First-principles data

Compound	Symmetry	Functional	Atomic volume [Å³ per atom]	measured
tetragonal Y5SiTe4	I4/m, No. 87	r2SCAN+rVV10	28.3	-
Sr4Zn3Ge	Pmm2	r2SCAN	30.9	-
TiTe3	P21/m	r2SCAN+rVV10	27.2	-
orthorhombic Ho3SbO7	Cmcm, No. 63	r2SCAN	13.0	-
Hg2Si2Sb3P	C2	r2SCAN+rVV10	27.3	-
monoclinic tin vanadium oxide (SnV3O8)	P2, No. 3	HSE06	10.2	-
cubic ordered BaZr0.75Ti0.25O3	Im-3m, No. 229	r2SCAN	14.3	-
orthorhombic hafnium aluminum oxide (Hf3AlO)	Cmcm, No. 63	r2SCAN	16.5	-
La2Rh6P	Fm-3m	r2SCAN	17.2	-
monoclinic strontium indium fluoride (SrInF5)	C2/c, No. 15	r2SCAN+rVV10	12.6	-
orthorhombic intermetallic YAu	Cmcm, No. 63	r2SCAN+rVV10	23.4	YAu (Pm-3m): volume 22.54 Å³/atom (diffraction)
orthorhombic ordered Mg0.8Hg0.2S	Cmc21, No. 36	r2SCAN+rVV10	23.0	-
SmHfF7	P21/c	r2SCAN	15.7	-
monoclinic Cu16Al16PoSe16S15	C2, No. 5	r2SCANh	20.2	-
hexagonal iron gallium boride (Fe6Ga2B)	P-62m, No. 189	r2SCAN	11.6	-
tetragonal K2SrP4O12	I-4, No. 82	r2SCAN	14.8	volume 14.74 Å³/atom (296 K, diffraction)
Y3RuCu2	P4/mmm	r2SCAN	20.4	-
trigonal K3I2Br	P-3m1, No. 164	r2SCAN	41.6	-
BaCoSi2	Cmcm	r2SCAN	20.9	-
trigonal SrGe4O9	P321, No. 150	HSEsol	12.4	volume 12.60 Å³/atom (293 K, diffraction)
orthorhombic calcium tin arsenide (Ca5Sn2As6)	Pbam, No. 55	r2SCAN+rVV10	25.4	-
orthorhombic barium tantalum oxide (BaTa2O6)	Pmc21, No. 26	HSE06	14.0	-
monoclinic Zr8O2N3	C2/m, No. 12	r2SCAN	14.8	-
spessartine (Mn3Al2Si3O12)	-	r2SCAN+U	9.8	volume 9.78 Å³/atom (156 K, diffraction)